First-principles data

At the r²SCAN+SOC level, ScCoIr₂B₂ in Cccm, #66 (under biaxial strain of -2% in the (010) plane) shows a volume of 12 Å³/atom.

According to MACE-MPA-0 (machine-learned potential), LaYSbN₂ in I4mm, #107 (remark: doubtful: it relaxed to a cell whose proportions differ from the given one's by over 8%) has a volume of 23 Å³/atom.

According to PBEsol, MgZn₂In₂O₆ in R3m, #160 (under biaxial strain of -2% in the (112̄0) plane) has a volume of 12 Å³/atom.

According to optB88-vdW, Pt₃TeS₄Se in R3, #146 has a volume of 21 Å³/atom.

At the PBEsol level, Y3Au2CuAl3 in P-62m shows a volume of 20 Å³/atom.

According to PBEsol, Sr₂TaNO₃ in Cmcm, #63 (under biaxial strain of -2.4% in the (010) plane) has a volume of 14 Å³/atom.

According to r2SCAN, BaPdZn2 in R-3m (+3.6% biaxial strain in the (0001) plane) has a volume of 25 Å³/atom.

At the r²SCAN+SOC level, CsSbSTe in R3m, #160 shows a volume of 34 Å³/atom.

At the SCAN+rVV10 level, TaNb3C4 in Pm-3m shows a volume of 11 Å³/atom.

According to BEEF-vdW, B₄P₃Sb in P3m1, #156 ([11̄00] axis strained uniaxially by -0.5%) has a volume of 13 Å³/atom.

At the TM level, Ca₄Sc₆O₁₃ in I4̄3m, #217 shows a volume of 18 Å³/atom.

According to PBEsol, Ca₂PF in Pmmn, #59 (under biaxial strain of +3% in the (001) plane) has a volume of 21 Å³/atom.

At the PBEsol level, Sn4Se7S in R3m shows a volume of 26 Å³/atom.

At the SevenNet-0 (machine-learned potential) level, K₃La₃S₃Te₂Se in Cm, #8 shows a volume of 33 Å³/atom.

Experimentally, unstrained BN (F-43m) has a volume of 5.91 Å³/atom (diffraction). According to SCAN, c-BN ([111] axis strained uniaxially by +2.4%) has a volume of 6 Å³/atom.

According to MEAM (force field), TiNi₂ in Cmcm, #63 (remark: doubtful: it relaxed to a cell whose proportions differ from the given one's by over 8%) has a volume of 13 Å³/atom.

At the r2SCAN level, InBNP in R3m, #160 (at 15 GPa) shows a volume of 13 Å³/atom.

At the PBEsol level, FeCoAl₂ in Fm3̄m, #225 (at 5 GPa) shows a volume of 11 Å³/atom.

According to LDA, Ga₄SnSb₂S in I4̄2m, #121 has a volume of 26 Å³/atom.

According to HSE12, Sr₂Fe₂OS₂Br₂ in I4/mmm, #139 has a volume of 21 Å³/atom.

According to HSEsol, Ta₂NiIrPt₂Zn₂ in C222, #21 has a volume of 14 Å³/atom.

At the r2SCAN level, AuCuIn₄ in P4/mmm, #123 (under biaxial strain of -0.5% in the (110) plane) shows a volume of 22 Å³/atom.

Experiment gives Pt3Sn (Pm-3m) a volume of 16.00 Å³/atom (diffraction). At the LDA level, L12 Pt3Sn in Pm-3m shows a volume of 16 Å³/atom.

According to HSE06, V₃Ir₅ in Amm2, #38 has a volume of 14 Å³/atom.